monoclinic SiTe$_2$ in C2/c, No. 15 was studied in r2SCAN+D3(BJ), where its theoretical widest gap in the density of states around E$_F$ equals 0.430 eV and its theoretical electronic gap between occupied and empty levels equals 0.430 eV.
Within HSE06 hybrid DFT, orthorhombic BaYAgSSe$_2$ in Cmcm, No. 63 is found to have a theoretical widest gap in the density of states around E$_F$ of 2.199 eV and a theoretical electronic gap between occupied and empty levels of 2.199 eV.
A neutral P self-interstitial (P$_\text{i}$) in monoclinic AlPS$_4$ in C2/m, No. 12 (48-atom cell) was studied in r2SCAN+D3(BJ), where its theoretical widest gap in the density of states around E$_F$ equals 0.859 eV and its theoretical electronic gap between occupied and empty levels equals 0.859 eV.
Within GGA-PBEsol, a neutral Se antisite on the Cd site (Se$_\text{Cd}$) in monoclinic Pb$_2$CdSnSe$_4$ in P2/m, No. 10 (32-atom cell) is found to have a theoretical widest gap in the density of states around E$_F$ of 0.226 eV and a theoretical electronic gap between occupied and empty levels of 0.226 eV.
Within r2SCAN+SOC, a Ga dopant on a Bi site (Ga$_\text{Bi}$) in tetragonal Bi$_2$O$_2$Se in I4/mmm, No. 139 (10% Ga) is found to have a theoretical widest gap in the density of states around E$_F$ of 0.852 eV and a theoretical electronic gap between occupied and empty levels of 0.852 eV.
AgC4N3 in Ima2 was studied in DFT-LDA, where its theoretical widest gap in the density of states around E$_F$ equals 3.439 eV and its theoretical electronic gap between occupied and empty levels equals 3.439 eV.
Within HSE06 hybrid DFT, a N dopant on a S site (N$_\text{S}$) (site 4 of 4) in monoclinic CsCrP$_2$S$_7$ in C2, No. 5 (1 in 28) is found to have a theoretical widest gap in the density of states around E$_F$ of 1.915 eV, a theoretical electronic gap between occupied and empty levels of 1.915 eV, a net spin magnetisation per cell of 11 μ_B and a largest atomic spin magnetic moment of 3.012 μ_B.
Within HSE06 hybrid DFT, In substituting for Zn in Pd3ZnO6 in Cmmm (1 in 4) is found to have a theoretical widest gap in the density of states around E$_F$ of 0.996 eV and a theoretical electronic gap between occupied and empty levels of 0.000 eV.
Within HSE06 hybrid DFT, a neutral Al antisite on the Sb site (Al$_\text{Sb}$) (site 2 of 2) in monoclinic Ga$_5$AlN$_3$Sb$_3$ in Cm, No. 8 (36-atom cell) is found to have a theoretical widest gap in the density of states around E$_F$ of 0.508 eV and a theoretical electronic gap between occupied and empty levels of 0.508 eV.
Within DD-r2SCANH, tetragonal Zn$_3$S$_2$Se in I$\bar{4}$m2, No. 119 is found to have a theoretical widest gap in the density of states around E$_F$ of 3.351 eV and a theoretical electronic gap between occupied and empty levels of 3.351 eV.
Within HSE06 hybrid DFT, a neutral Ga antisite on the Te site (Ga$_\text{Te}$) (site 6 of 6) in a sheet of InGa$_2$Te$_3$ (36-atom cell) (remark: doubtful) is found to have a theoretical widest gap in the density of states around E$_F$ of 0.517 eV, a theoretical electronic gap between occupied and empty levels of 0.517 eV and a net spin magnetisation per cell of 1 μ_B.
Within HSE06 hybrid DFT, Hg substituting for Cu in NaCuZrS3 in Cmcm (1 in 6) is found to have a theoretical widest gap in the density of states around E$_F$ of 1.452 eV and a theoretical electronic gap between occupied and empty levels of 0.000 eV. When undoped NaCuZrS3 (Cmcm) is measured, the band gap is 1.4 eV (powder, diffuse reflectance).